Simulation summary

We ran r²SCAN on ilmenite-type manganese metagermanate and found that its V/N is 10 Å³ per atom. Measurements on MnGeO3 (Pbca) find a volume of 12.07 Å³/atom (diffraction).

We ran AMSET without the carriers' screening of phonons (r²SCAN's bands fitted to HSE06's, with spin-orbit coupling) on ilmenite-type CuVO3 (space group R-3) and found that its AMSET-calculated electron mobility μe at 900 K is 1 cm2/V·s, its n-type PF_max at 900 K calculated with AMSET is 7.5 μW/(cm K²), its Seebeck coefficient calculated with AMSET at 900 K and an electron concentration of 10¹⁹ cm⁻³ is -652 μV K⁻¹, its maximum figure of merit zT under electron doping at 900 K using an assumed lattice thermal conductivity is 0.60, its second-best-axis μn at 900 K computed with AMSET is 1 cm2/V·s and its inverse electron lifetime due to polar phonons in the impurity-free crystal at 900 K is 378.1 per ps.

We ran r²SCAN+rVV10 on Al2Cu2Te3S (space group C2) and found that its enthalpy of formation is -0.5 eV/atom.

When HgAgTlSe3(1 0 -1) surface (space group Cm) is calculated with r²SCAN+rVV10, the surface energy is 0.4 J/m^2.

We ran HSE on LaMg4O(BO3)3 (space group Cm) and found that its theoretical smallest direct gap is 5.48 eV.

We ran r²SCAN on Os3TaSc2 (space group Cmmm) and found that its density is 14.34 g/cm3, its decomposition energy ΔEd (compound minus competing phases) is 7 meV/atom, its atomisation energy per atom is 7.28 eV/atom and its DOS at the Fermi level is 0.36 per eV per atom.

We ran r²SCAN on SrAl9ZrO18B (space group P63) and found that its maximum directional lattice thermal conductivity at room temperature from the Boltzmann transport equation with r2SCAN is 9.34 W/mK.

We ran r²SCAN on Ga2Hf5C3 (space group R-3m) and found that its ħω_p (r²SCAN) is 3.98 eV, its ρ(300 K) for 8 nm × 8 nm wire from r2SCAN is 26.6 μΩ·cm, its electron-phonon resistivity at 77 K in the Ziman approximation is 3.76 μΩ·cm, its electron transport lifetime τtr at room temperature (Drude model, r2SCAN) is 14.6 fs, its temperature coefficient of resistivity (TCR) due to electron-phonon scattering at room temperature, calculated with r2SCAN is 0.373 % per K and its resistivity ratio of the least conductive to the most conductive direction at the r2SCAN level is 6.17.

We ran r²SCAN on SnHgCuAgTe4 (space group I-4) and found that its V/N is 32 Å³ per atom.

We ran an optimally tuned hybrid (PBE-based) on Al3ScN4 (space group Amm2) and found that its theoretical energy difference ΔEg between the smallest direct and fundamental band gaps using the optimally tuned (OT) hybrid is 0.25 eV, its SR exact-exchange weight from optimal tuning is 23.2 % and its Wannier spread Ω of the orbital used for tuning is 1.52 Å².

When Ni2LaGeSb (space group P4/nmm) is calculated with r²SCAN+rVV10, the density is 8.16 g/cm3, the decomposition energy ΔEd (compound minus competing phases) is -3 meV/atom, the atomisation energy per atom is 4.96 eV/atom and the DOS at the Fermi level is 0.44 per eV per atom.

When PtMo5Nb6 (space group Immm) is calculated with r²SCAN, the enthalpy of formation is -0.2 eV/atom.

We ran TASK on GaSI (space group Pca21) and found that its theoretical TASK lowest direct band gap minus fundamental band gap is 0.00 eV.

When Ho4S3 (space group R-3m) is calculated with r²SCAN (remark: 4f moments left out), the net magnetic moment μ is 0.0 μB/atom.

When AsTeS3 (space group P21/m) (gap: HSE06, wavelength: 193, period: 100, width: 30, height: 150) is calculated with r²SCAN, with independent particles, the Re(ñ) of the film at 193 nm is 1.10 and the film k at 193 nm is 1.67.

We ran PBE0 on SnZrO4 (space group P2/c) and found that its enthalpy of formation is -2.6 eV/atom.

We ran HSE on Cu2ZnSiTe3S (space group Cm) and found that its net magnetic moment μ is 0.0 μB/atom.

When NbTa3C4 (space group Cmmm) is calculated with the Boltzmann equation for a metal (r²SCAN, scaled by Ziman's formula, with PBEsol's spin-orbit correction), the phonon contribution to the resistivity at 77 K from Ziman's formula with the r2SCAN functional and any spin-orbit coupling (SOC) correction is 3.58 μΩ·cm.

When ErO4N (space group Aem2) is calculated with DD-r²SCANH (remark: 4f levels left out), the DD-r²SCANH Eg(min. direct) − Eg(fundamental) is 0.29 eV.

When the (010) surface of Rb2Te2 (space group Pbam) is calculated with r²SCAN, the surface energy is 0.1 J/m^2.

When Ga3SiCN3 (space group Pm) (temperature: 300, grain: 1000) is calculated with r²SCAN, the c-axis phonon thermal conductivity κph at room temperature (Boltzmann transport equation, r²SCAN meta-GGA) is 125.73 W/mK.

We ran r²SCAN+rVV10 on InPtGe(1 0 0) surface (space group F-43m) and found that its surface energy is 1.3 J/m^2.

We ran r²SCAN+rVV10 on CsSbAsS4 (space group P-1) and found that its density is 4.01 g/cm3, its decomposition energy ΔEd (compound minus competing phases) is 0 meV/atom and its atomisation energy per atom is 3.30 eV/atom.

We ran r²SCAN+rVV10 on InAg2BS4 (space group I-4) and found that its density is 4.89 g/cm3, its decomposition energy ΔEd (compound minus competing phases) is 13 meV/atom and its atomisation energy per atom is 3.89 eV/atom.